Calculated properties

Calculations on the (100) surface of Na2TeO3 (P21/c) with band alignment in G0W0 (on r²SCAN's bands) (remark: about 0.5 eV more on a face of like energy) yield a G0W0 ionization potential of 6.12 eV and an E_vac − E_CBM (G0W0, most stable face) of 0.68 eV. With band alignment in G0W0 (on r²SCAN's bands), we obtain for the ordered AlSb0.5P0.5(110) surface (I-42d, #122) a G0W0 ionization potential of 6.10 eV, a depth of the G0W0 quasiparticle conduction band edge below the vacuum level of 4.04 eV, a G0W0 valence band offset (hole barrier) from InP at the most stable surface of 0.12 eV, a limiting energy barrier from InP calculated with one-shot GW of 0.12 eV and an E_CBM − E_CBM(InP) for the most stable facet in G₀W₀ of 0.50 eV. Calculations on the ordered Ga0.5Al0.5Sb(11-20) surface (R3m, #160) with band alignment in G0W0 (on r²SCAN's bands) yield a G0W0 ionization potential of 5.46 eV and an E_vac − E_CBM (G0W0, most stable face) of 4.27 eV. With band alignment in G0W0 (on r²SCAN's bands), we obtain for the olivine-type Ca2GeO4(100) surface (atoms: as cut) a G0W0 ionization potential of 5.61 eV and a depth of the G0W0 quasiparticle conduction band edge below the vacuum level of -0.93 eV. Measurements on the (110) surface of AlSb (F-43m) find an ionisation energy of 5.15 eV (single crystal, (110) face, photoelectric threshold). Calculations on the AlSb(110) surface (F-43m, #216) with band alignment in G0W0 (on r²SCAN's bands) yield a G0W0 ionization potential of 5.70 eV. With band alignment in G0W0 (on r²SCAN's bands), we obtain for the (010) surface of K2CdSnO4 (Pmn21) a G0W0 ionization potential of 5.56 eV and a depth of the G0W0 quasiparticle conduction band edge below the vacuum level of 1.71 eV. With band alignment in G0W0 (on r²SCAN's bands), we obtain for the MgBe2Te3(101) surface (Cc, #9) a G0W0 ionization potential of 6.55 eV, a depth of the G0W0 quasiparticle conduction band edge below the vacuum level of 3.18 eV, a conduction-band margin for H₂ generation at pH 7 from one-shot GW of 0.84 eV, a depth of the G₀W₀ valence band maximum below the water oxidation level at pH 7 of 1.30 eV and a limiting overpotential available for splitting neutral water at the most stable facet from one-shot GW of 0.84 eV. With band alignment in G0W0 (on r²SCAN's bands), we obtain for the Zn2AlO2N(010) surface (Cmc21, #36) a G0W0 ionization potential of 7.67 eV and an E_vac − E_CBM (G0W0, most stable face) of 3.92 eV. Calculations on the ordered Hg0.25Zn0.75S(010) surface (Pmn21, #31) with band alignment in G0W0 (on r²SCAN's bands) yield a G0W0 ionization potential of 7.08 eV and an E_vac − E_CBM (G0W0, most stable face) of 4.38 eV. With band alignment in G0W0 (on r²SCAN's bands), we obtain for the perovskite BiInO3(110) surface (Pna21, #33) (remark: about 0.7 eV more on a face of like energy; a learned potential puts a cut that couldn't be used 0.13 J/m² lower) a G0W0 ionization potential of 6.43 eV, a depth of the G0W0 quasiparticle conduction band edge below the vacuum level of 2.04 eV, a G0W0 valence band offset (hole barrier) from GaAs at the most stable surface of 0.69 eV and a limiting energy barrier from GaAs calculated with one-shot GW of 0.69 eV. With band alignment in G0W0 (on r²SCAN's bands), we obtain for the Ir4Si5(112) surface (P-4c2, #116) (remark: the crystal distorts in a learned potential) a G0W0 ionization potential of 4.99 eV and a depth of the G0W0 quasiparticle conduction band edge below the vacuum level of 4.38 eV. With band alignment in G0W0 (on r²SCAN's bands), we obtain for the KHoTe4(001) surface (P4/nbm, #125) (atoms: as cut) (remark: 4f levels left out) a G0W0 ionization potential of 1.60 eV and a depth of the G0W0 quasiparticle conduction band edge below the vacuum level of 0.65 eV. With band alignment in G0W0 (on r²SCAN's bands), we obtain for the Pb6GeO8(110) surface (F-43m, #216) a G0W0 ionization potential of 6.39 eV, a depth of the G0W0 quasiparticle conduction band edge below the vacuum level of 2.70 eV, a hole barrier height Φh from rutile-phase TiO2 (G0W0) of -1.78 eV, a G₀W₀ limiting barrier height for carriers from rutile TiO2 of -1.78 eV and a CBO vs rutile TiO2 (G0W0, most stable facet) of 2.08 eV. Calculations on the (100) surface of Sr3GeO (Pnma) with band alignment in G0W0 (on r²SCAN's bands) (remark: about 0.3 eV less on a face of like energy) yield a G0W0 ionization potential of 2.40 eV and a depth of the G0W0 quasiparticle conduction band edge below the vacuum level of 1.41 eV. With band alignment in G0W0 (on r²SCAN's bands), we obtain for the Hg2Sb3Cl(110) surface (C2/c, #15) a G0W0 ionization potential of 5.73 eV and an E_vac − E_CBM (G0W0, most stable face) of 4.63 eV. With G0W0@r²SCAN, with the vacuum from r²SCAN, we obtain for the Ba4Nb2O9(0001) surface (P63/m, #176) a G0W0 ionization potential of 4.58 eV and a depth of the G0W0 quasiparticle conduction band edge below the vacuum level of -1.07 eV. With band alignment in G0W0 (on r²SCAN's bands), we obtain for the (001) surface of BiSe2 (C2/m) a G0W0 ionization potential of 5.49 eV and an E_vac − E_CBM (G0W0, most stable face) of 4.36 eV. With band alignment in G0W0 (on r²SCAN's bands), we obtain for the ZnAl2GeN4(110) surface (I-42m, #121) a G0W0 ionization potential of 7.55 eV and an E_vac − E_CBM (G0W0, most stable face) of 2.88 eV. Calculations on the Sb(BF4)F4(010) surface (Cmcm, #63) with band alignment in G0W0 (on r²SCAN's bands) yield a G0W0 ionization potential of 13.91 eV and an E_vac − E_CBM (G0W0, most stable face) of 3.84 eV. With band alignment in G0W0 (on r²SCAN's bands), we obtain for the (010) surface of Sn3WO6 (C2/c) (remark: the crystal distorts in a learned potential) a G0W0 ionization potential of 5.48 eV and an E_vac − E_CBM (G0W0, most stable face) of 3.30 eV. As measured, SnSe (orthorhombic (GeS-type, Pnma)) has an ionisation energy of 4.92 eV ((100) face, XPS secondary cut-off) and an electron affinity of 4.03 eV ((100) face, photoemission plus optical absorption). Calculations on the (010) surface of β-SnSe (Cmcm) with band alignment in G0W0 (on r²SCAN's bands) (remark: the crystal distorts in a learned potential) yield a G0W0 ionization potential of 4.90 eV, a depth of the G0W0 quasiparticle conduction band edge below the vacuum level of 4.21 eV, a G0W0 valence band offset (hole barrier) from InP at the most stable surface of -1.09 eV, a limiting energy barrier from InP calculated with one-shot GW of -1.09 eV and an E_CBM − E_CBM(InP) for the most stable facet in G₀W₀ of 0.33 eV. With band alignment in G0W0 (on r²SCAN's bands), we obtain for the wurtzite-derived Zn2PN3(310) surface a G0W0 ionization potential of 7.58 eV and a depth of the G0W0 quasiparticle conduction band edge below the vacuum level of 3.11 eV. Calculations on the InGa2As3(010) surface (Cc, #9) with band alignment in G0W0 (on r²SCAN's bands) yield a G0W0 ionization potential of 5.66 eV and an E_vac − E_CBM (G0W0, most stable face) of 4.64 eV. Calculations on the CdGa4Sb4Se(11-4) surface (Cm, #8) with band alignment in G0W0 (on r²SCAN's bands) yield a G0W0 ionization potential of 5.33 eV and an E_vac − E_CBM (G0W0, most stable face) of 4.53 eV. With band alignment in G0W0 (on r²SCAN's bands), we obtain for the SrCaSn(010) surface (Pnma, #62) (atoms: as cut, against: InP) a G0W0 ionization potential of 3.98 eV, a depth of the G0W0 quasiparticle conduction band edge below the vacuum level of 3.22 eV, a G₀W₀ CBO vs. InP of 1.32 eV, an Ev(InP) − Ev at the G0W0 level of -2.01 eV and a limiting energy barrier from InP calculated with one-shot GW of -2.01 eV. With band alignment in G0W0 (on r²SCAN's bands), we obtain for the orthorhombic DyAlO3(100) surface (remark: about 0.4 eV less on a face of like energy; 4f levels left out) a G0W0 ionization potential of 8.69 eV, a depth of the G0W0 quasiparticle conduction band edge below the vacuum level of 0.13 eV, a hole barrier height Φh from rutile-phase TiO2 (G0W0) of 0.51 eV and a G₀W₀ limiting barrier height for carriers from rutile TiO2 of 0.51 eV. With band alignment in G0W0 (on r²SCAN's bands), we obtain for the (001) surface of HgC4N2H14Br4 (P21/c) a G0W0 ionization potential of 7.65 eV and an E_vac − E_CBM (G0W0, most stable face) of 4.19 eV. Calculations on the CaGa2S4(011) surface (Cccm, #66) with band alignment in G0W0 (on r²SCAN's bands) yield a G0W0 ionization potential of 7.77 eV and an E_vac − E_CBM (G0W0, most stable face) of 3.39 eV. With band alignment in G0W0 (on r²SCAN's bands), we obtain for the Bi2TeO6(131) surface (Cmce, #64) (remark: the crystal distorts in a learned potential) a G0W0 ionization potential of 7.89 eV and a depth of the G0W0 quasiparticle conduction band edge below the vacuum level of 4.62 eV. With band alignment in G0W0 (on r²SCAN's bands), we obtain for the InAsS4(001) surface (I-4, #82) a G0W0 ionization potential of 7.59 eV and a depth of the G0W0 quasiparticle conduction band edge below the vacuum level of 4.15 eV. With band alignment in G0W0 (on r²SCAN's bands), we obtain for the tetragonal NaAlH4(001) surface a G0W0 ionization potential of 8.46 eV and an E_vac − E_CBM (G0W0, most stable face) of 1.01 eV. Calculations on the orthorhombic CaHfO3(010) surface (Pnma, #62) with band alignment in G0W0 (on r²SCAN's bands) (remark: from the mean of two faces 1.5 eV apart; about 1.2 eV more on a face of like energy) yield a G0W0 ionization potential of 6.94 eV and a depth of the G0W0 quasiparticle conduction band edge below the vacuum level of 0.02 eV.